Q: What does LDA give for MgZnHfSiO6 (R3) (remark: doubtful: it includes the strain energy of another functional's geometry)?
A: The formation energy from the elements is -2.9 eV per atom.

Q: What does GGA-PBE give for Ga2PCl (P3m1) (remark: doubtful: it includes the strain energy of another functional's geometry)?
A: The formation energy from the elements is -0.3 eV per atom.

Experiment gives Sn (β-Sn, I41/amd) a highest zone-centre phonon of 126.6 cm⁻¹ (Γ5 mode, zero-pressure value of fit to pressure data, Raman spectroscopy).
Task: estimate the GFN1-xTB (tight binding) result for lonsdaleite-type tin (remark: without LO-TO splitting).
Answer: maximum zone-center phonon frequency (no LO-TO splitting) 224 cm^-1

Q: What does GGA-PBEsol give for CoNiIn2 (P4/mmm)?
A: The mean atomic volume is 15 Å³/atom.

In experiments on unstrained AlF7Na2Ni (phase not stated), the ordered moment is 1.1 μB (for Ni, 4.2 K, neutron diffraction).
Task: estimate the HSE06 result for AlF₇Na₂Ni (#74) (+1.2% shear strain between [100] and [001]).
Answer: largest on-site spin moment 1.760 μ_B

Q: What does GGA-PBE give for Si2N2O (Cmc21) (+2% uniaxial strain along [100]) (remark: without LO-TO splitting)?
A: The maximum zone-center phonon frequency (no LO-TO splitting) is 1011 cm^-1.

Task: estimate the PET-OMAD-S (machine-learned potential) result for Pb₅S₅Se₂Sn₂ (#160) (+1.5% biaxial strain in the (10-10) plane).
Answer: energy difference ΔE with respect to the unstrained lattice 2.385 meV atom⁻¹ and avg. in-plane stress (+ = tension) 0.987 GPa

When TiAl2 (Cmmm) is measured, a = 3.959, b = 12.094 Å (diffraction, on the paper's own axes). When unstrained TiAl2 (I41/amd) is measured, the density is 3.512 g/cm³ (X-ray density).
Task: estimate the GGA-PBE result for TiAl2 (Cmmm) (-2.4% uniaxial strain along [100]).
Answer: a 3.839 angstrom, unit-cell edge length b 12.21 angstrom, lattice parameter c 4.038 angstrom, density 3.572 g/cm3, average distance from each atom to its closest neighbor 2.717 angstrom and minimum distance from Ti to its nearest neighbors 2.709 angstrom

Task: estimate the HSE06 result for ordered PbSe₀.₇₅S₀.₂₅ (#221).
Answer: computed minimum direct energy gap 0.809 eV

Task: estimate the GFN1-xTB (tight binding) result for AsIn₄N₃ (#215) (+2.25% uniaxial strain along [111]).
Answer: energy difference ΔE with respect to the unstrained lattice 1.413 meV atom⁻¹ and axial stress under uniaxial loading (tensile positive) 1.105 GPa

Task: estimate the rSCAN result for TiTa (Cmmm) (+2% biaxial strain in the (001) plane).
Answer: electronic density of states near the Fermi level (within about 0.2 eV) 1.721 states/eV per atom, mean carrier speed at the Fermi energy 3.572 10⁵ m/s, energy difference ΔE with respect to the unstrained lattice 7.995 meV atom⁻¹ and avg. in-plane stress (+ = tension) 3.482 GPa

Task: estimate the GLLB-SC result for Ga3AlPAs3 (Amm2).
Answer: average electron effective mass 0.08 m0

Task: estimate the GGA-PBE result for Y2Sc2AlIn3N8 (P2) (+0.75% uniaxial strain along [001]).
Answer: a 5.667 angstrom, unit-cell edge length b 6.623 angstrom, lattice parameter c 5.724 angstrom, density 6.141 g/cm3, average distance from each atom to its closest neighbor 2.231 angstrom and minimum distance from Sc to its nearest neighbors 2.205 angstrom

Task: estimate the PET-OMAD-S (machine-learned potential) result for AlInN₃Sc (#15).
Answer: compression modulus 195 GPa

Q: What does LDA give for CdCo₂O₆Sn (#146)?
A: The computed VBM–CBM gap is 0.5 eV.

Task: estimate the GGA-PBEsol result for F₆FeK₃ (#225) (remark: doubtful).
Answer: average electron effective mass 9.09 m0

When HfSi (Pnma) is measured, the volume is 16.97 Å³/atom (diffraction).
Q: What does GGA-PBEsol give for FeB-type HfSi (Pnma)?
A: The mean atomic volume is 17 Å³/atom.

Q: What does GGA-PBE give for Au₄GeP₄Pb (#38) (+2.25% biaxial strain in the (010) plane)?
A: The mean atomic volume is 22 Å³/atom.

Task: estimate the r²SCAN result for O₆TiY₃ (#189) (+1.5% biaxial strain in the (0001) plane).
Answer: strain component in the direction normal to (0001) -1.122 %

Q: What does PBE+D3(BJ) give for orthorhombic silicon disulfide?
A: The average electron effective mass is 0.91 m0.

Q: What does PBE+U give for GdLaLi₂Si₃ (#63)?
A: The largest on-site spin moment is 6.920 μ_B.

Q: What does GGA-PBEsol give for C₃Fe₁₇Sc₂ (#166)?
A: The a is 8.293 angstrom, the lattice parameter c is 12.28 angstrom, the density is 7.324 g/cm3, the average distance from each atom to its closest neighbor is 2.015 angstrom, the minimum distance from Fe to its nearest neighbors is 1.818 angstrom and the longest Fe bond length in the first coordination shell is 2.960 angstrom.

When CLi (Immm) is measured, the volume is 11.99 Å³/atom (diffraction).
Q: What does r²SCAN+D3(BJ) give for CLi (#187)?
A: The mean atomic volume is 8 Å³/atom.

Q: What does PBE+D3(BJ) give for ZrSSe (P-6m2)?
A: The density is 4.920 g/cm3, the average distance from each atom to its closest neighbor is 2.636 angstrom, the a is 3.594 angstrom and the Zr-site bond length averaged over the 6 nearest neighbours is 2.636 angstrom.

Task: estimate the GGA-PBEsol result for La₃O₆Y (#6) (remark: doubtful).
Answer: mh* (harmonic average over directions) 2.087 m0

Q: What does LDA give for CoNiPd₂ (#123) (+3% biaxial strain in the (110) plane)?
A: The electronic density of states near the Fermi level (within about 0.2 eV) is 1.694 states/eV per atom, the near-EF spin polarization is -78.51 % and the largest on-site spin moment is 1.967 μ_B.

Q: What does GGA-PBEsol give for ordered Ni₂Ge₀.₅Si₀.₅ (#174) (on the lattice of Pd4GeSi)?
A: The computed VBM–CBM gap is 0.0 eV.

Q: What does WC give for ordered Mg₀.₂₅Cd₀.₂₅Zn₀.₅S (#156)?
A: The average electron effective mass is 0.17 m0.

Task: estimate the GGA-PBEsol result for AsPb (#187).
Answer: mean atomic volume 24 Å³/atom

Q: What does GGA-PBE give for HgInNaSc (#129)?
A: The lowest zone-center optical phonon frequency (negative if imaginary) is 28.06 cm^-1.

Task: estimate the GGA-PBEsol result for ScGaN2 (C2/m).
Answer: formation energy from the elements -1.1 eV per atom

Q: What does WC give for a sheet of Bi3ScSe3Te3 (remark: doubtful)?
A: The ionization potential is 5.8 eV.